Calculated properties

## YScIn₂N₄ (space group Imma, no. 74), Imma-ordered, unlike-pair fraction 46%
MACE-MPA-0 (machine-learned potential) results
volume: 13.1 Å³ per atom

## ordered In₀.₅Al₀.₅P₀.₅Sb₀.₅ (space group Pmm2, no. 25)
DFT (PBE) results
calculated smallest direct gap: 0.166 eV

## Y₂CaSe₄ (space group Fd3̄m, no. 227)
DFT (PBEsol) results
mean electron mass: 0.47 electron masses

## CuPt-ordered Ga₀.₅Al₀.₅As
vdW-DF-C09 results
volume: 23.3 Å³ per atom

## rhombohedral BiAlO₃ (space group R3c, no. 161), [0001] axis strained uniaxially by -1.2%
DFT (PBEsol) results
volume: 11.0 Å³ per atom

## TiNbCu₃ (space group I4mm, no. 107)
DFT-LDA results
density of states within about 0.2 eV of the Fermi level: 0.679 states/eV per atom
largest spin moment on one atom: 0.001 μB

## Er₂PrMn₁₂ (space group Immm, no. 71)
DFT (PBE) results
volume: 14.8 Å³ per atom

## rock-salt SiC (space group Fm-3m)
DFT-LDA results
volume: 8.1 Å³ per atom
experiment: SiC (R3m): volume 10.36 Å³/atom (diffraction)

## Ta₂Al₃ (space group P4/m, no. 83)
r2SCAN meta-GGA results
volume: 16.2 Å³ per atom

## ordered Cd₀.₂₅Hg₀.₇₅Te (space group P4̄3m, no. 215)
DFT (PBEsol) results
bulk modulus: 42 GPa

## FeTaO₄ (space group P2₁/c, no. 14)
AM05 results
remark: doubtful
mean electron mass: 2.48 electron masses

## LiInO₂ (space group I4₁/amd, no. 141), [001] axis strained by +2%, remaining dimensions unchanged
DFT (PBE) results
lowest optical phonon at the zone centre (negative if imaginary): 96.96 cm⁻¹

## ZrFeP (space group P6̄2m, no. 189)
PW91 results
calculated band gap: 0.00 eV

## BaYbPI (space group R3m, no. 160)
HSE06 hybrid DFT results
remark: 4f levels left out
calculated smallest direct gap: 2.223 eV

## ordered Hf₁.₅Zr₀.₅CN (space group Pm, no. 6), [001] axis strained uniaxially by +1%
revTPSS results
calculated band gap: 0.00 eV

## NaBe₃MnF₉ (space group P6̄c2, no. 188)
PBE+U results
largest spin moment on one atom: 4.700 μB

## Mg (space group Im3̄m, no. 229)
DFT (PBEsol) results
density of states within about 0.2 eV of the Fermi level: 0.436 states/eV per atom
mean Fermi velocity: 11.38 10⁵ m/s

## ScGaGeSiO7 (space group P1)
optB88-vdW results
mean electron mass: 0.46 electron masses

## Co₂ZrSi₂ (space group I4/mmm, no. 139), [110] axis strained uniaxially by -0.75%
SevenNet-0 (machine-learned potential) results
volume: 13.6 Å³ per atom

## MgZnSi2N4 (space group Pc), +2% biaxial strain in the (001) plane
DFT (PBE) results
hole mass (harmonic mean over directions): 1.226 m_e
energy relative to the unstrained cell: 8.962 meV/atom
mean in-plane stress, positive in tension: 6.752 GPa

## Sc₅Ga₂N₇ (space group R3̄m, no. 166)
MACE-MPA-0 (machine-learned potential) results
lowest optical phonon at the zone centre (negative if imaginary): 74.06 cm⁻¹

## epsilon-FeSi (space group P2₁3, no. 198), biaxially strained by +0.5% in the (111) plane
DFT-LDA results
remark: doubtful: the gap is so narrow that the bands may be crossed or inverted
calculated band gap: 0.13 eV
experiment: unstrained FeSi (cubic, P213): band gap 0.06 eV (approximate, below 100 K; gap closes at higher temperature)

## MgSnGe₂N₄ (space group Cm, no. 8), at 20 GPa
HSE06@PBE results
calculated band gap: 1.65 eV

## Al6NP2As3 (space group P3m1)
PET-OMat-S (machine-learned potential) results
volume: 20.3 Å³ per atom